compound, space group, theory, volume per atom [Å3/atom], experiment
Pt5PbSi, P4/mmm, r²SCAN, 16.4, -
K4Zn4BiP3, "Cm, No. 8", r²SCAN+rVV10, 26.1, -
B2 YMg, -, r²SCAN, 27.8, volume 27.20 Å³/atom (diffraction)
Cu2Ni4Si3S9, "Imm2, No. 44", PBEsol, 16.2, -
CsPH2, "Amm2, No. 38", r²SCAN+rVV10, 21.5, -
Nb3Re3AlSi2, P-62m, PBE, 15.3, -
K2HfO3, "P6_3/mcm, No. 193", r²SCAN+rVV10, 15.8, -
K2Te2, P-62m, r²SCAN+rVV10, 41.9, volume 43.66 Å³/atom (diffraction)
BaGe2F, P4/nmm, r²SCAN+rVV10, 22.1, -
filled skutterudite CaOs4Sb12, -, r²SCAN, 24.2, -
RbLaNb2O7, Ima2, PBEsol, 15.0, -
SrCuScTe3, "Cmcm, No. 63", r²SCAN+rVV10, 27.5, -